orthorhombic InAlAsBi [P2221, No. 17] by LDA -> volume per atom 29.2 Å^3/atom
cubic CaZrO3 [Pm-3m] by r2SCAN -> volume per atom 13.9 Å^3/atom; vs expt.: volume = 12.99 Å³/atom (diffraction)
orthorhombic HgO by PET-MAD-S 1.6+D3(BJ) (machine-learned potential) -> volume per atom 16.1 Å^3/atom; vs expt.: volume = 16.07 Å³/atom (diffraction)
tetragonal BaMgBiF [P4/nmm, No. 129] by r2SCAN -> volume per atom 26.9 Å^3/atom
HfWMo2Te8 [C2] by SCAN+rVV10 -> volume per atom 26.5 Å^3/atom
PdTe [R3m] by HSEsol -> volume per atom 21.7 Å^3/atom; vs expt.: PdTe (P63/mmc): volume = 21.17 Å³/atom (diffraction)
tetragonal HfGeO4 [I-4m2, No. 119] by revTPSS -> volume per atom 12.5 Å^3/atom; vs expt.: HfGeO4 (I41/a): volume = 10.34 Å³/atom (diffraction)
K2TlAsCl6 [R3], +0.8% biaxial strain in the (11-20) plane by HSE06 -> volume per atom 32.6 Å^3/atom
cubic ordered Ca0.25Ba0.75 [Fm-3m, No. 225] by PET-OMAD-S (machine-learned potential) -> volume per atom 52.9 Å^3/atom
orthorhombic Sr4Au6GaSi [Fmm2, No. 42] by PET-MAD-S 1.6 (machine-learned potential) -> volume per atom 25.3 Å^3/atom
Pb4Cd2S3Se3 [C2/m] by MACE-MPA-0 (machine-learned potential) -> volume per atom 26.5 Å^3/atom
YZn4Ag [F-43m] by WC -> volume per atom 16.7 Å^3/atom